PBE+D3(BJ) gives a freestanding sheet of LiInBr2I2 in P2/m, No. 10 (2 layers) an electron affinity χ of 5.1 eV.
In experiments on YNbO4 (C2/c), the band gap is 4.1 eV (powder, absorption edge and luminescence excitation). HSE06@PBE predicts that YNbO4 in P2/c, No. 13 has a calculated E_g of 5.4 eV.
WC predicts that the (100) surface of LaSi2NbO8 in I-4m2 (10.4 Å film) has an electron affinity χ of 4.6 eV.
vdW-DF2 predicts that the KCaCO3F(11-20) surface in P-6m2, No. 187 (10.3 Å film) (remark: doubtful: it includes the strain energy of another functional's geometry) has a surface energy σ of 0.6 J/m^2.
DFT (PBE) predicts that antiperovskite Fe3PdN has a magnetization M of 1.6 μB/atom.
DFT (PBE) gives neutral Vac_Hf in HfZrTiN3 in Imm2, No. 44 (30-atom cell, from the pure elements) a ΔE_f of 2.4 eV.
DFT (r2SCAN) gives Ba2CaHf3O9 in Amm2, No. 38 a calculated E_g of 4.2 eV.
DFT (PBE) predicts that Fe_Ni in VNiSi in F-43m, No. 216 (25% Fe) has a net μ_spin per cell of 1.454 μB and a highest spin moment of any atom of 0.314 μB.
DFT (PBE) gives the Ta5Nb(100) surface in P2/m, No. 10 (11.4 Å film) (remark: doubtful: it includes the strain energy of another functional's geometry) a surface energy σ of 2.7 J/m^2.
PBE0+D4 predicts that the CuPt-ordered In0.5Ga0.5Sb(11-20) surface (11.2 Å film) has an electron affinity χ of 3.5 eV.
DFT (PBEsol) gives a freestanding sheet of ZrSnS2Te2 an a of 3.705 Å, a lattice parameter b of 6.873 Å, an average nearest-neighbor distance ⟨d_NN⟩ of 2.684 Å, a height difference Δz between the highest and lowest atoms of 3.780 Å and a mean separation ⟨d⟩ between tellurium and its 3 closest neighbors of 2.913 Å.
optB86b-vdW predicts that Bi_Ge (6-fold site) in C49 HfGe2 (5% Bi) has a density of electronic states g(E) within roughly 0.4 eV on either side of the Fermi level of 0.323 states/eV per atom.
PET-OMAD-S (machine-learned potential) gives a neutral Sn-on-S antisite (next to 2 Nb and 1 Sn) in NbSnS4 in P2/m (24-atom cell, from the pure elements) (remark: doubtful: it includes the strain energy of another functional's geometry) a ΔE_f of 1.1 eV.
PW91 gives Pb_Sb in a sheet of BiSbTe3 (1 in 4) a work function φ of 5.2 eV.
DFT (PBEsol) predicts that ordered PbTe0.5Se0.5 in P4/mmm, No. 123 (remark: doubtful: it includes the strain energy of another functional's geometry) has a formation energy referenced to the Fm-3m phases of PbTe and PbSe of 32.41 meV atom⁻¹.
DFT (LDA) gives ordered Sn0.5Ge0.5S2 in P2/m, No. 10 (remark: doubtful) a directionally averaged hole effective mass (harmonic mean) of 0.758 m₀.